Simulation summary

With r2SCAN meta-GGA, we obtain for AuRhO2 in P6_3/mmc a volume of 12.7 Å³/atom.
Calculations on Zn4TeSSe2 in Pm with PET-OMat-S (machine-learned potential) yield a volume of 24.2 Å³/atom.
With DFT (PBEsol), we obtain for Zr3ScCo8Al4 in Pm-3m a volume of 13.4 Å³/atom.
With PET-MAD-S 1.6 (machine-learned potential), we obtain for SrTiO3 in Amm2 a volume of 11.9 Å³/atom. Experimentally, SrTiO3 (Pm-3m) has a volume of 11.91 Å³/atom (diffraction).
With HSE06 hybrid DFT, we obtain for Tl2TeCl4Br2 in I4/m a volume of 32.5 Å³/atom.
With r2SCAN meta-GGA, we obtain for Sc6Sn2N in Fm-3m a volume of 20.2 Å³/atom.
Calculations on CaMg2Zn9 in C2/m with DFT (PBEsol) (remark: doubtful: it relaxed to a cell whose proportions differ from the given one's by over 8%) yield a volume of 16.2 Å³/atom.
Calculations on Pt4SnGe3Se4 in P1 with PET-OMat-S (machine-learned potential) yield a volume of 19.6 Å³/atom.
Calculations on Ta5Si in Cmmm with PET-OMat-S (machine-learned potential) yield a volume of 17.4 Å³/atom.
With r2SCAN meta-GGA, we obtain for ScAuZnAl in F-43m a volume of 16.8 Å³/atom.
With HSE06 hybrid DFT, we obtain for TiTaNi2Al2Si2 in Pmm2 a volume of 13.8 Å³/atom.
With HSE06 hybrid DFT, we obtain for NaAuPbSe2 in P2/c a volume of 28.1 Å³/atom.
With r2SCAN meta-GGA, we obtain for NiSiGe in P4/mmm a volume of 14.2 Å³/atom.
With PET-MAD-S 1.6 (machine-learned potential), we obtain for La6Pt4CuAuIn6 in P-62m a volume of 24.0 Å³/atom.
Calculations on Ir6CoGa5 in Immm with MACE-MPA-0 (machine-learned potential) yield a volume of 14.0 Å³/atom.
Calculations on Zn2Hg3Se2Te3 in Cm with DFT (PBEsol) yield a volume of 29.2 Å³/atom.
Calculations on Sn3SiO8 in P2/m with rigid-ion Morse (force field) yield a volume of 11.0 Å³/atom.
Calculations on Al5GaP4As2 in Cm with MACE-MPA-0 (machine-learned potential) yield a volume of 21.5 Å³/atom.
Calculations on Y5ScCu4 in P4/mmm with r2SCAN meta-GGA yield a volume of 22.5 Å³/atom.
With r2SCAN+SOC, we obtain for Hf2Zn2Ga in Cmmm a volume of 17.0 Å³/atom.
With r2SCAN meta-GGA, we obtain for CoPt3Ni3 in Cm a volume of 13.0 Å³/atom.
Calculations on Ge5Se6 in C2/m with PET-OMat-S (machine-learned potential) yield a volume of 23.5 Å³/atom.
With r2SCAN meta-GGA, we obtain for SrCO3 in Ama2 a volume of 14.0 Å³/atom. In experiments on SrCO3 (Pnma), the volume is 12.84 Å³/atom (diffraction).
Calculations on Hf3RhPd2Al3 in P-62m with DFT (PBEsol) yield a volume of 16.9 Å³/atom.
With HSE06 hybrid DFT, we obtain for Ag2SiTe3 in Cmc2_1 a volume of 30.6 Å³/atom.
With HSE06+D3, we obtain for ZrSn2Se6 in R-3 a volume of 27.0 Å³/atom.
Calculations on ordered GeS0.25Se0.75 in Cmc2_1 with r2SCAN+rVV10 yield a volume of 23.0 Å³/atom.
Calculations on K2Sb2STe2Se in P1 with DFT (PBEsol) yield a volume of 34.1 Å³/atom.
Calculations on BaSb2P in C2/m with HSE06 hybrid DFT yield a volume of 32.2 Å³/atom.
Calculations on RbLiPdF6 in P312 with HSE06 hybrid DFT yield a volume of 16.6 Å³/atom.
With PET-OMat-S (machine-learned potential), we obtain for Ti6Al2P in P-62m a volume of 16.4 Å³/atom.
With HSE06+D3, we obtain for BiSb5Se9 in P31m a volume of 28.1 Å³/atom.